Simulation summary

When As2S3Sb2Te3 in C2/m is calculated with DFT-PBE, the shortest distance between two atoms is 2.425 Å. When BrI2P3Zn6 in P31m is calculated with DFT (LDA), the mean electron effective mass is 0.18 m_e. When O4TiZr(100) in Pmn21 (7.8 Å thick) is calculated with DFT-PBE, the ionization energy is 7.46 eV. We ran DFT-PBE on a neutral Si vacancy (site 6 of 7) in SnGe4Si7 in P1 (24-atom cell, from the pure elements) and found that its formation energy is 1.55 eV. When α-AlLiO2(11-20) in R-3m (12.7 Å thick) is calculated with TPSS, the ionization energy is 5.86 eV. We ran DFT-PBEsol on ilmenite CdO3Ti in R-3 and found that its volume is 11.8 Å³/atom. As measured, it has a volume of 11.85 Å³/atom (diffraction). When Mg5S2Se3TeZn in Pm is calculated with DFT (LDA) (remark: doubtful: it includes the strain energy of another functional's geometry), the energy of mixing from Zn6S2Se3Te and Mg6S2Se3Te in the Pm structure is 17.79 meV/atom. When a neutral single vacancy (site 2 of 2) in C in R-3m (36 atoms per supercell, pure elements as reference) is calculated with DFT (LDA) (remark: doubtful: it includes the strain energy of another functional's geometry), the formation energy is 8.30 eV.